| formula | symmetry | case | theory | result | experimental value |
|---|---|---|---|---|---|
| lithium niobate-type TiFeO$_{3}$ | - | - | mBJ | calculated smallest valence-to-conduction band gap at the same k-point 1.307 eV | - |
| Sc$_{2}$GeSiO$_{7}$ | Cm | at 4 GPa | PBE0 | calculated bandgap energy 7.28 eV | - |
| Mg$_{5}$ZnO$_{6}$ | P2/m | - | PBE | direction-averaged hole mass m$_{h}$ (harmonic mean) 1.253 mₑ | - |
| Ag | - | at 1.5 GPa | LDA | calculated bandgap energy 0.00 eV | Ag (Fm-3m) at ambient pressure: band gap = 0 eV (a metal, no gap) |
| tetragonal perovskite BaTiO$_{3}$ | - | (001) plane strained biaxially by +1% | HSE06 | calculated bandgap energy 3.28 eV | unstrained BaTiO3 (tetragonal, P4mm): band gap = 3.2 eV (approximate) |
| IrCu$_{3}$ | Fm$\bar{3}$m | - | PBE | density ρ 12.47 g/cc; average nearest-neighbor distance 2.549 Å; unit cell dimension a 5.886 Å; mean distance between the iridium site and the 8 closest atoms 2.549 Å | - |
| willemite-II Si$_{3}$N$_{4}$ | I$\bar{4}$3d | [111] axis strained uniaxially by -1% | PET-OMAD-S (machine-learned potential) | softest optical mode frequency at q = 0 (negative if unstable) 262.1 cm⁻¹ | - |
| rhombohedral KNbO$_{3}$ | - | [11$\bar{2}$0] axis strained uniaxially by +1% | HSE06@PBE | calculated smallest valence-to-conduction band gap at the same k-point 4.798 eV | - |